Calculated properties

KInSe2 (R-3m)
functional: r2SCAN
volume: 27.4 Å³/atom
experiment: KInSe2 (C2/c): volume 31.17 Å³/atom (diffraction)

rhombohedral AgYSe$_{2}$ (R3m)
functional: r2SCAN
volume: 26.7 Å³/atom

hexagonal BeHfSi (P6$_{3}$/mmc)
functional: r2SCAN
volume: 14.0 Å³/atom

tetragonal CaKAs (P4/nmm)
functional: r2SCAN
volume: 33.3 Å³/atom